{"compound": "In4PNSb2", "space_group": "Pmm2", "method": "revPBE", "near-Fermi-level density of states (DOS, window half-width ≈ 0.2 eV) [states/eV per atom]": 0.160}
{"compound": "RuCu3", "space_group": "P-6m2, No. 187", "method": "MACE-MPA-0 (machine-learned potential)", "ΔH_f [eV/atom]": 0.16}
{"compound": "TaNb4C5", "space_group": "C2/m", "system": "+1.5% uniaxial strain along [010]", "method": "PBEsol", "near-Fermi-level density of states (DOS, window half-width ≈ 0.2 eV) [states/eV per atom]": 0.348, "strain energy [meV/atom]": 3.487, "uniaxial stress σ (positive in tension) [GPa]": 6.940}
{"compound": "Nb2WHfO8", "space_group": "C2/m, No. 12", "method": "HSE06", "calculated band gap [eV]": 0.00}
{"compound": "WMo", "space_group": "Cmmm, No. 65", "method": "PET-MAD-S 1.6 (machine-learned potential)", "average volume per atom [Å3/atom]": 15.9}
{"compound": "TiNbAlC", "space_group": "P-3m1, No. 164", "system": "+1.5% biaxial strain in the (0001) plane", "method": "PBEsol", "near-Fermi-level density of states (DOS, window half-width ≈ 0.2 eV) [states/eV per atom]": 0.324, "strain energy [meV/atom]": 6.005, "mean in-plane normal stress in the tension-positive convention [GPa]": 4.926}
{"compound": "SnSrHf2O6", "space_group": "P4/mmm", "method": "PBEsol", "remark": "doubtful", "hole effective mass (harmonic mean over directions) [m_e]": 1.892}
{"compound": "Ba3Si6N4O9", "space_group": "P3, No. 143", "system": "-1.5% biaxial strain in the (0001) plane", "method": "PBEsol", "average volume per atom [Å3/atom]": 13.9}
{"compound": "CdI2-type FeBr2", "system": "-0.5% uniaxial strain along [11-20]", "method": "LDA", "average volume per atom [Å3/atom]": 22.1, "expt.": "unstrained FeBr2 (P-3m1): volume 25.63 Å³/atom (293 K, diffraction)"}
{"compound": "TaNbO4", "space_group": "P21/c, No. 14", "system": "+2.4% biaxial strain in the (100) plane", "method": "r2SCAN", "cell parameter a [angstrom]": 5.646, "length of lattice vector b [angstrom]": 5.063, "lattice parameter c [angstrom]": 5.864, "density [g/cm^3]": 7.744, "average distance from each atom to its closest neighbor [angstrom]": 2.034, "min. Nb–1NN distance [angstrom]": 2.038}
{"compound": "Pb2SnI6", "space_group": "P3m1, No. 156", "method": "MS2", "hole effective mass (harmonic mean over directions) [m_e]": 1.249}
{"compound": "Hf3ZrO8", "space_group": "P-4m2, No. 115", "method": "LDA", "average volume per atom [Å3/atom]": 10.6}
{"compound": "2H delafossite CuGaO2", "system": "+1.6% biaxial strain in the (0001) plane, other dimensions held", "method": "PBE", "lowest ω_opt(Γ) (< 0 if imaginary) [1/cm]": 49.10}
{"compound": "Sn2Si4C5Ge", "space_group": "P3m1, No. 156", "method": "PET-OMat-S (machine-learned potential)", "compression modulus [GPa]": 138}
{"compound": "Y4Bi3Sb", "space_group": "Pm-3m, No. 221", "system": "+4.5% shear strain between [110] and [001]", "method": "optB88-vdW", "remark": "doubtful", "strain energy [meV/atom]": 3.071}
{"compound": "Mg3Zn5O8", "space_group": "P3m1, No. 156", "system": "P3m1 order with 25% unlike pairs", "method": "rSCAN", "calculated band gap [eV]": 1.84}